DFT results

monoclinic OsSbSe [P21/c] by r2SCAN+rVV10 => modulus of rigidity (G) 100 GPa, Young modulus 246 GPa
orthorhombic ordered TlTe0.5S1.5 [Pnma] by r2SCAN => modulus of rigidity (G) 7 GPa, Young modulus 19 GPa
orthorhombic In6Ba4O13 [Iba2] by r2SCAN => modulus of rigidity (G) 50 GPa, Young modulus 132 GPa
hexagonal MgSHI [P63mc] by r2SCAN+rVV10 => modulus of rigidity (G) 12 GPa, Young modulus 31 GPa
cubic Co7Zr4Si6 [Im-3m] by r2SCAN => modulus of rigidity (G) 125 GPa, Young modulus 308 GPa
monoclinic Ga6CaTe10 [C2] by r2SCAN+rVV10 => modulus of rigidity (G) 16 GPa, Young modulus 39 GPa; vs measured: Ga6CaTe10 (R32): Young's modulus = 34.6 GPa (polycrystal, 96% dense, 295 K, from ultrasonic speeds)
La5Hg2 [C2/c] by r2SCAN => modulus of rigidity (G) 12 GPa, Young modulus 33 GPa
PrAuCd [P-62m] by r2SCAN => modulus of rigidity (G) 24 GPa, Young modulus 66 GPa
tetragonal Nb4N3 by r2SCAN => modulus of rigidity (G) 157 GPa, Young modulus 401 GPa
tetragonal Rh2CuO4 [I41/amd] by r2SCAN => modulus of rigidity (G) 48 GPa, Young modulus 132 GPa
KGdS2 [R-3m] by r2SCAN => modulus of rigidity (G) 29 GPa, Young modulus 73 GPa
tetragonal Co4Zr4Ge7 [I4/mmm] by r2SCAN => modulus of rigidity (G) 100 GPa, Young modulus 245 GPa
hexagonal Al3Ta2Hf2 [P6/mmm] by r2SCAN => modulus of rigidity (G) 104 GPa, Young modulus 253 GPa
tetragonal ThGeS [I4/mmm] by r2SCAN => modulus of rigidity (G) 63 GPa, Young modulus 157 GPa
tetragonal Zr4MgN5 [I4/m] by r2SCAN => modulus of rigidity (G) 168 GPa, Young modulus 410 GPa
cubic PaTlO3 [Pm-3m] by r2SCAN => modulus of rigidity (G) 61 GPa, Young modulus 161 GPa
tetragonal BaLi2SiTe4 [I-42m] by r2SCAN => modulus of rigidity (G) 15 GPa, Young modulus 38 GPa
monoclinic Cd3I2 [C2/m] by r2SCAN+D4 => modulus of rigidity (G) 10 GPa, Young modulus 26 GPa
tetragonal AlY2LiO [P4/mmm] by r2SCAN => modulus of rigidity (G) 60 GPa, Young modulus 143 GPa
Ti2Ag5 [I4/mmm] by r2SCAN => modulus of rigidity (G) 39 GPa, Young modulus 104 GPa
NaLi2ErI6 [C2] by r2SCAN+rVV10 => modulus of rigidity (G) 10 GPa, Young modulus 24 GPa
trigonal BiMg3Sb [P3m1] by r2SCAN+rVV10 => modulus of rigidity (G) 19 GPa, Young modulus 51 GPa
trigonal Nb2Mn2Zn2O9 [P-3c1] by r2SCAN => modulus of rigidity (G) 52 GPa, Young modulus 139 GPa
PtAg [P-6m2] by r2SCAN => modulus of rigidity (G) 59 GPa, Young modulus 160 GPa